Calculated properties

Calculations on HfTiPt3 in Cmcm with r2SCAN meta-GGA yield a density of 16.18 g/cm³, a mean distance to the nearest neighbour of 2.693 Å, a lattice constant a of 4.789 Å, a lattice constant b of 14.48 Å, a lattice constant c of 4.804 Å and a mean distance from Hf to its 14 nearest neighbours of 2.997 Å.
With r2SCAN meta-GGA, we obtain for Zr3TiCo2Ni2Ge4 in Pm a density of 7.813 g/cm³, a mean distance to the nearest neighbour of 2.487 Å, a lattice constant a of 6.490 Å, a lattice constant b of 3.844 Å, a lattice constant c of 7.218 Å and a β of the conventional cell of 90.24 °.
Calculations on Sc4AlInSi4 in P4/m with r2SCAN meta-GGA yield a density of 4.000 g/cm³, a mean distance to the nearest neighbour of 2.576 Å, a lattice constant a of 6.724 Å, a lattice constant c of 3.985 Å, a mean distance from Al to its 4 nearest neighbours of 2.578 Å and a mean distance from In to its 4 nearest neighbours of 2.756 Å.
Calculations on Sr10TeSSe8 in Cmmm with HSE06 hybrid DFT yield a density of 4.439 g/cm³, a mean distance to the nearest neighbour of 3.112 Å, a lattice constant a of 6.300 Å, a lattice constant b of 31.43 Å, a lattice constant c of 6.300 Å and a mean distance from S to its 6 nearest neighbours of 3.119 Å.
With r2SCAN+rVV10, we obtain for Mo3WO8F8 in Imm2 a density of 5.013 g/cm³, a mean distance to the nearest neighbour of 1.783 Å, a lattice constant a of 5.486 Å, a lattice constant b of 16.35 Å, a lattice constant c of 5.552 Å and a mean distance from W to its 6 nearest neighbours of 1.935 Å.
Calculations on MgPdAuZn5 in C2/m with r2SCAN meta-GGA yield a density of 8.784 g/cm³, a mean distance to the nearest neighbour of 2.625 Å, a lattice constant a of 10.37 Å, a lattice constant b of 8.529 Å, a lattice constant c of 5.835 Å and a β of the conventional cell of 106.4 °.
Calculations on Co3IrGa4 in Pmmm with r2SCAN meta-GGA yield a density of 10.92 g/cm³, a mean distance to the nearest neighbour of 2.481 Å, a lattice constant a of 2.911 Å, a lattice constant b of 4.122 Å, a lattice constant c of 8.211 Å and a mean distance from Ga to its 8 nearest neighbours of 2.520 Å.
With r2SCAN meta-GGA, we obtain for InGaSe2 in P4/mmm a density of 6.179 g/cm³, a mean distance to the nearest neighbour of 2.839 Å, a mean distance from In to its 6 nearest neighbours of 2.844 Å and a mean distance from Ga to its 6 nearest neighbours of 2.844 Å.
With r2SCAN meta-GGA, we obtain for Sc3Mn2IrSn3 in Amm2 a density of 7.243 g/cm³, a mean distance to the nearest neighbour of 2.796 Å, a lattice constant a of 4.339 Å, a lattice constant b of 12.44 Å, a lattice constant c of 6.740 Å and a mean distance from Sn to its 9 nearest neighbours of 2.882 Å.
With r2SCAN meta-GGA, we obtain for Cu2HgSnS4 in I-42m a density of 5.589 g/cm³, a mean distance to the nearest neighbour of 2.358 Å, a lattice constant a of 5.589 Å, a lattice constant c of 10.93 Å and a mean distance from S to its 4 nearest neighbours of 2.408 Å. Experiment gives Cu2HgSnS4 (I-42m) a density of 5.66 g/cm³ (tetragonal, from X-ray cell) and a = 5.582, c = 10.893 Å (powder XRD).
Calculations on Sc4CS3 in Cmmm with r2SCAN meta-GGA yield a density of 3.618 g/cm³, a mean distance to the nearest neighbour of 2.441 Å, a lattice constant a of 7.285 Å, a lattice constant b of 10.20 Å, a lattice constant c of 3.557 Å and a mean distance from S to its 6 nearest neighbours of 2.623 Å.
Calculations on BaSrPdAg3Ga4 in I212121 with r2SCAN meta-GGA yield a density of 6.987 g/cm³, a mean distance to the nearest neighbour of 2.780 Å, a lattice constant a of 6.421 Å, a lattice constant b of 6.438 Å, a lattice constant c of 21.47 Å and a mean distance from Ba to its 18 nearest neighbours of 3.578 Å.
Calculations on Sr2CaV2O8 in Cm with HSE06 hybrid DFT yield a density of 4.114 g/cm³, a mean distance to the nearest neighbour of 1.868 Å, a lattice constant a of 9.865 Å, a lattice constant b of 5.573 Å, a lattice constant c of 7.243 Å and a β of the conventional cell of 115.5 °.
With r2SCAN meta-GGA, we obtain for Sr2Y2Cu2SeSTe4 in Amm2 a density of 5.609 g/cm³, a mean distance to the nearest neighbour of 2.690 Å, a lattice constant a of 10.67 Å, a lattice constant b of 4.257 Å, a lattice constant c of 14.37 Å and a mean distance from Se to its 2 nearest neighbours of 2.519 Å.
Calculations on BaPtO3 in C2/m with r2SCAN meta-GGA yield a density of 8.184 g/cm³, a mean distance to the nearest neighbour of 2.178 Å, a lattice constant a of 10.06 Å, a lattice constant b of 5.667 Å, a lattice constant c of 5.562 Å and a β of the conventional cell of 103.1 °.
Calculations on Co4W2SiGe3 in Amm2 with r2SCAN meta-GGA yield a density of 10.84 g/cm³, a mean distance to the nearest neighbour of 2.318 Å, a lattice constant a of 5.057 Å, a lattice constant b of 5.055 Å, a lattice constant c of 10.18 Å and a mean distance from Si to its 5 nearest neighbours of 2.221 Å.
Calculations on MgAl2Nb6C3 in Cm with r2SCAN meta-GGA yield a density of 6.222 g/cm³, a mean distance to the nearest neighbour of 2.359 Å, a lattice constant a of 5.382 Å, a lattice constant b of 9.323 Å, a lattice constant c of 7.367 Å and a β of the conventional cell of 104.1 °.
With r2SCAN meta-GGA, we obtain for WB4 in Immm a density of 8.836 g/cm³, a mean distance to the nearest neighbour of 1.871 Å, a lattice constant a of 2.974 Å, a lattice constant b of 4.971 Å, a lattice constant c of 5.774 Å and a mean distance from W to its 12 nearest neighbours of 2.282 Å. When WB4 (P63/mmc) is measured, the density is 10.158 g/cm³.
Calculations on Mg3Zn3SeO5 in R32 with r2SCAN meta-GGA yield a density of 4.544 g/cm³, a mean distance to the nearest neighbour of 2.004 Å, a lattice constant a of 6.319 Å, a lattice constant c of 13.57 Å, a mean distance from O to its 5 nearest neighbours of 2.132 Å and a mean distance from Se to its 5 nearest neighbours of 2.417 Å.
With r2SCAN meta-GGA, we obtain for CrMoC in Ima2 a density of 8.507 g/cm³, a mean distance to the nearest neighbour of 2.205 Å, a lattice constant a of 4.841 Å, a lattice constant b of 5.068 Å, a lattice constant c of 5.090 Å and a mean distance from Cr to its 4 nearest neighbours of 2.219 Å.
Calculations on Ga8Te5SeS2 in Pm with r2SCAN+D3(BJ) yield a density of 5.046 g/cm³, a mean distance to the nearest neighbour of 2.473 Å, a lattice constant a of 6.743 Å, a lattice constant b of 3.922 Å, a lattice constant c of 16.66 Å and a β of the conventional cell of 91.26 °.
With HSE06 hybrid DFT, we obtain for Cs2MgBr3Cl in Immm a density of 3.738 g/cm³, a mean distance to the nearest neighbour of 2.923 Å, a lattice constant a of 5.154 Å, a lattice constant b of 5.449 Å, a lattice constant c of 17.88 Å and a mean distance from Cl to its nearest neighbour of 2.577 Å.
With DFT (PBEsol), we obtain for Co2PdPtNi8 in C2/m a density of 10.96 g/cm³, a mean distance to the nearest neighbour of 2.476 Å, a lattice constant a of 7.112 Å, a lattice constant b of 7.129 Å, a lattice constant c of 5.601 Å and a β of the conventional cell of 108.5 °.
Calculations on Au6CuAgSn6 in R3 with r2SCAN meta-GGA yield a density of 10.73 g/cm³, a mean distance to the nearest neighbour of 2.728 Å, a lattice constant a of 7.998 Å, a lattice constant c of 17.31 Å, a mean distance from Ag to its 12 nearest neighbours of 3.088 Å and a mean distance from Cu to its 12 nearest neighbours of 3.042 Å.